DFT results

Q: What does DFT (PBEsol) give for SnIrBaO₆ (P312)?
A: The density of states within about 0.2 eV of the Fermi level is 0.430 states/eV per atom, the spin polarisation near the Fermi level is 46.29 % and the largest spin moment on one atom is 1.332 μB.

As measured, PbBPO5 (P3121) at ambient pressure has a volume of 11.55 Å³/atom (diffraction).
Q: What does PET-MAD-S 1.6 (machine-learned potential) give for stillwellite-type lead borophosphate (pressurized to 1.5 GPa)?
A: The volume is 11.7 Å³ per atom.

Q: What does DFT-LDA give for Pd2Au5AgHg (P-1) (P-1 order with 100% unlike pairs) (remark: doubtful: it includes the strain energy of another functional's geometry)?
A: The energy relative to the Cm order is -0.934 meV/atom.

Q: What does HSE06 hybrid DFT give for CuPt₄U (F4̄3m)?
A: The calculated band gap is 0.00 eV.

Task: estimate the PET-OMat-S (machine-learned potential) result for GaTl₂Zr (I4/mmm).
Answer: shear modulus (Hill average) 39.26 GPa, Young's modulus (Hill average) 99.30 GPa, elastic constant C11 113.3 GPa, elastic constant C12 63.64 GPa, elastic constant C13 42.74 GPa and elastic constant C33 110.3 GPa

Q: What does HSE06 hybrid DFT give for VNa₂S₂F (C2/m) (pressurized to 16 GPa) (remark: doubtful: it relaxed to a cell whose proportions differ from the given one's by over 8%)?
A: The net magnetic moment is 0.00 μB per atom.

Q: What does PET-OMat-S (machine-learned potential) give for V₂ZnSe₄ (C2/m)?
A: The shear modulus (Hill average) is 25.28 GPa, the Young's modulus (Hill average) is 66.14 GPa, the Poisson's ratio (Hill average) is 0.308, the longitudinal speed of sound in a polycrystal is 3.883 km/s, the transverse speed of sound in a polycrystal is 2.044 km/s and the elastic Debye temperature is 255.2 K.

Task: estimate the DFT-LDA result for InMn (P4/mmm).
Answer: density of states within about 0.2 eV of the Fermi level 0.873 states/eV per atom, mean Fermi velocity 3.648 10⁵ m/s, spin polarisation near the Fermi level -44.53 % and largest spin moment on one atom 3.335 μB